DFT results

formula, space group, system, method, result, measured
ordered ZnS0.5Se0.5, P-4m2, -, PBE, volume 22 Å³ per atom, -
ditantalum pentoxide, Pmm2, -, PBEsol, lattice constant a 3.834 Å; lattice constant b 7.310 Å; lattice constant c 6.188 Å; density 8.461 g/cm³; mean distance to the nearest neighbour 1.934 Å; shortest distance from Ta to its first shell of neighbours 1.920 Å, Ta2O5 (phase not stated): density = 8.2 g/cm³ (given as specific gravity)
InGa3PAs3, Pm, -2.25% axial strain in the [010] direction, AM05, "energy relative to the unstrained cell 3.998 meV/atom; uniaxial stress, positive in tension -2.410 GPa", -
KCaCO3F, P-6m2, -2.4% isotropic strain within the (0001) plane, PBE+D3, theoretical smallest direct gap 4.540 eV, -
kalininite (zinc thiochromite), -, moments aligned ferromagnetically, PBE, largest spin moment on one atom 2.893 μB, -
ordered Sn0.25Ge0.75S, Pm, -, HSE06@PBE, theoretical smallest direct gap 1.845 eV, "Sn0.25Ge0.75S (Pnma): smallest direct gap = 1.43 eV (nanostructure, diffuse reflectance)"
lead cadmium sulfide (PbCdS2), P4/mmm, -, r2SCAN+rVV10, density of states within about 0.2 eV of the Fermi level 0.101 states/eV per atom; shear modulus (Hill average) 33.10 GPa; Young's modulus (Hill average) 85.45 GPa; elastic constant C11 110.7 GPa; elastic constant C12 65.15 GPa; elastic constant C13 28.75 GPa, -
MnCr2CoB2, Cm, -, PET-OMat-S (machine-learned potential), volume 9 Å³ per atom, -
diarsenic tritelluride, -, "2D slab, ε_biax = +1.2% in plane", WC, electron affinity 4.2 eV, -
GeSnO2, -, sheet, HSE06@PBE, ionization potential 5.9 eV, -
monoclinic hafnium(IV) oxide, -, -, HSE06@PBE, theoretical band gap 5.9 eV, band gap = 5.9 eV
InGaAl2Sb4, Amm2, -, PET-MAD-S 1.6 (machine-learned potential), shear modulus (Hill average) 24.11 GPa; Young's modulus (Hill average) 61.80 GPa; Poisson's ratio (Hill average) 0.282; Vickers hardness (empirical estimate) 3.640 GPa; longitudinal speed of sound in a polycrystal 4.023 km/s; transverse speed of sound in a polycrystal 2.217 km/s, -
Al4Ge, R-3m, -, MACE-MPA-0 (machine-learned potential), elastic constant C44 17.08 GPa, -
ZrTi3Si3Ge, Pm, -1.6% biaxial strain in the (001) plane, PET-OMat-S (machine-learned potential), "energy relative to the unstrained cell 6.474 meV/atom; mean in-plane stress, positive in tension -4.100 GPa", -
lithium silver copper phosphide (Li4AgCuP2), R3m, -, PBE, volume 13 Å³ per atom, -
lithium sodium indium selenide (LiNaIn2Se4), I-4, -, PBEsol, theoretical smallest direct gap 1.518 eV, -